Q: What does r2SCAN give for orthorhombic HoNiAl4 [Cmcm]?
A: The formation energy from the elements is -0.59 eV/atom.

Q: What does r2SCAN give for orthorhombic Ca3InP3 [Pnma]?
A: The formation energy from the elements is -1.16 eV/atom.

Task: estimate the PBE result for B2 ScRu [Pm-3m].
Answer: formation energy from the elements -0.51 eV/atom
In the lab, it shows a formation enthalpy of -89 kJ/mol (powder, direct synthesis calorimetry).

Task: estimate the r2SCAN result for tetragonal LiNb3O4 [P-4m2].
Answer: formation energy from the elements -1.87 eV/atom

Task: estimate the r²SCAN+rVV10 result for tetragonal CsLaBe4N4 [P4/mbm].
Answer: formation energy from the elements -1.17 eV/atom

Task: estimate the r2SCAN result for orthorhombic CsGaH2 [Pnma].
Answer: formation energy from the elements -0.31 eV/atom

Task: estimate the r2SCAN result for tetragonal W2AlB2 [P4/mbm].
Answer: formation energy from the elements -0.34 eV/atom

Q: What does PBE give for hexagonal RaAu2 [P6/mmm]?
A: The formation energy from the elements is -0.69 eV/atom.

Task: estimate the r2SCAN result for orthorhombic SmRhO3 [Pnma].
Answer: formation energy from the elements -2.40 eV/atom

Q: What does HSE06+D3 give for trigonal Cs2BaMg2(CO3)4 [P-3m1]?
A: The formation energy from the elements is -2.12 eV/atom.

Q: What does r²SCAN+rVV10 give for NePt3O4 [Pm-3n] (no spin)?
A: The formation energy from the elements is -0.44 eV/atom.

Q: What does PBE give for VMo [P4/nmm]?
A: The formation energy from the elements is -0.10 eV/atom.

Task: estimate the r2SCAN result for tetragonal NbSBr [I-4m2].
Answer: formation energy from the elements -1.24 eV/atom

Q: What does r2SCAN give for monoclinic PbTa2O6 [C2/c]?
A: The formation energy from the elements is -2.76 eV/atom.

Q: What does r2SCAN give for Cu5Zn3S6 [Cm]?
A: The formation energy from the elements is -0.54 eV/atom.

Task: estimate the r2SCAN result for trigonal RbSc(HPO3)2 [P-3m1].
Answer: formation energy from the elements -2.32 eV/atom

Q: What does HSE06+D3 give for KSbO3 [R-3]?
A: The formation energy from the elements is -1.72 eV/atom.

Task: estimate the r2SCAN result for tetragonal Li2TiF6 [P42/mnm].
Answer: formation energy from the elements -3.51 eV/atom

Task: estimate the r2SCAN result for rhombohedral LiSbF6 [R-3].
Answer: formation energy from the elements -2.74 eV/atom

Q: What does vdW-DF-cx give for trigonal ordered GaTe0.5Se0.5 [P-3m1]?
A: The formation energy from the elements is -0.40 eV/atom.

Task: estimate the PBEsol result for tetragonal ErTaOs2 [P4/mmm].
Answer: formation energy from the elements -0.32 eV/atom

Task: estimate the r2SCAN result for rhombohedral Al2V2Re2O15 [R32].
Answer: formation energy from the elements -2.36 eV/atom

Q: What does r²SCAN+D4 give for ZrO(TeO3) [P21/c]?
A: The formation energy from the elements is -2.43 eV/atom.

Task: estimate the r2SCAN result for Pb3ZnSnGe4O14 [P1].
Answer: formation energy from the elements -1.69 eV/atom